Calculated properties

Task: estimate the DFT-PBEsol result for FeMn3Y2Si4 (#115).
Answer: D(E) averaged from about 0.2 eV below to about 0.2 eV above EF 0.496 states/eV per atom, spin polarisation of the electronic states near the Fermi level -12.91 % and largest local magnetic moment (spin contribution) 1.980 Bohr magnetons

Task: estimate the EAM (force field) result for Ag5Cu4 (#139) (remark: without LO-TO splitting).
Answer: highest optical phonon frequency at Γ 186 cm⁻¹

Q: What does SCAN give for epsilon-triiron nitride?
A: The magnetic moment is 1.70 μB per atom.
In experiments on it, the saturation moment per atom is 1.49 μB (ε, 298 K).

Q: What does DFT-PBEsol give for Al2MoO6 (P-31m)?
A: The heat of formation is -2.59 eV per atom.

Task: estimate the DFT (LDA) result for CoU2S5 (#15).
Answer: magnetic moment 0.40 μB per atom

Task: estimate the PBEsol+SOC result for Rh2USi2 (#69) (biaxial ε∥ = +0.75%, (110) plane).
Answer: D(E) averaged from about 0.4 eV below to about 0.4 eV above EF 1.313 states/eV per atom, largest local magnetic moment (spin contribution) 1.339 Bohr magnetons and largest absolute orbital contribution to an atom's magnetic moment 2.069 Bohr magnetons
Experiment gives unstrained Rh2USi2 (ThCr2Si2 type, I4/mmm) an ordered moment of 2 μB (for U).

Q: What does PET-OMAD-S (machine-learned potential) give for Ga3In8 (#12) (remark: doubtful: it relaxed to a cell whose proportions differ from the given one's by over 8%)?
A: The heat of formation is 0.04 eV per atom.

Q: What does PET-OMAD-S (machine-learned potential) give for GaAlPSb (P2/m) (remark: without LO-TO splitting)?
A: The highest optical phonon frequency at Γ is 406 cm⁻¹.

Task: estimate the DFT-PBEsol result for copper iron sulfide (#82) ([001] axis strained uniaxially by +3%).
Answer: unit-cell parameter a 5.088 Å, lattice parameter c 10.49 Å, density 4.487 g/cc, average distance from each atom to its closest neighbor 2.211 Å, shortest S–X distance (X in the first shell) 2.196 Å and longest S bond length in the first coordination shell 2.258 Å
Measurements on unstrained CuFeS2 (chalcopyrite, I-42d) find a density of 4190 kg/m³.

Q: What does MACE-MPA-0 (machine-learned potential) give for Ca2Al3GaSe8 (Pm)?
A: The Voigt–Reuss–Hill shear modulus is 13.57 GPa, the Hill-averaged Young's modulus is 36.03 GPa, the polycrystalline Poisson's ratio ν (Hill average) is 0.328, the speed of sound (longitudinal, polycrystalline) is 3.682 km s⁻¹, the transverse sound velocity vt of the polycrystalline aggregate is 1.863 km s⁻¹ and the elastic-constant Debye temperature TD is 209.4 K.

Task: estimate the PET-OMat-S (machine-learned potential) result for GaAgZr (#194).
Answer: heat of formation -0.32 eV per atom

Task: estimate the DFT-r2SCAN result for Al4Mn2Sc (#139) (remark: doubtful: two programs disagree under PBEsol).
Answer: average distance from each atom to its closest neighbor 2.606 Å

Q: What does DFT-PBEsol give for Cu5Cr (#123) (remark: not the ground state; doubtful)?
A: The heat of formation is 0.12 eV per atom.

Task: estimate the DFT-PBEsol result for Ba4PtAu (C2/m) (remark: without LO-TO splitting).
Answer: highest optical phonon frequency at Γ 103 cm⁻¹

Task: estimate the PBEsol+DMFT result for V6C3N (#146).
Answer: largest persistent d-electron local moment in the paramagnet 0.188 Bohr magnetons, largest instantaneous d-shell magnetic moment 1.791 Bohr magnetons and quasiparticle mass renormalization 1.271

Q: What does SevenNet-0 (machine-learned potential) give for NiCrHf2 (#123)?
A: The heat of formation is -0.31 eV per atom.

Task: estimate the DFT-HSE06 result for lead selenide (#221).
Answer: D(E) averaged from about 0.2 eV below to about 0.2 eV above EF 0.229 states/eV per atom and mean Fermi speed 4.900 10⁵ m/s

Task: estimate the TM result for rhombohedral antimony selenide (remark: doubtful: it includes the strain energy of another functional's geometry).
Answer: heat of formation -0.27 eV per atom
Measurements on Sb2Se3 (Pnma) find a formation enthalpy of -127.9 kJ/mol, or -0.2651 eV/atom (powder, 298.15 K, direct-synthesis block calorimetry).

Task: estimate the HSEsol+SOC result for ZnPtHfMg (#131) (biaxial ε∥ = +2.4%, (001) plane).
Answer: calculated band gap Eg 0.00 eV

Q: What does BEEF-vdW give for GaZnAu6 (#65)?
A: The D(E) averaged from about 0.2 eV below to about 0.2 eV above EF is 0.310 states/eV per atom.

Task: estimate the r2SCAN+SOC result for PdSc5Ge4 (#123) (remark: doubtful: it includes the strain energy of another functional's geometry).
Answer: heat of formation -0.71 eV per atom

Task: estimate the DFT-PBEsol result for Co2MoHf3Ge3 (#38).
Answer: calculated band gap Eg 0.00 eV

Task: estimate the DFT-r2SCAN result for WTe3 (#63) (+5.4% [001]/[100] shear strain).
Answer: D(E) averaged from about 0.2 eV below to about 0.2 eV above EF 0.369 states/eV per atom

Q: What does vdW-DF2 give for C8H7BrO2Ru (#2) (2 GPa)?
A: The cell volume per atom is 11.1 Å3/atom.
As measured, C8H7BrO2Ru (P-1) at ambient pressure has a volume of 12.71 Å³/atom (298 K, diffraction).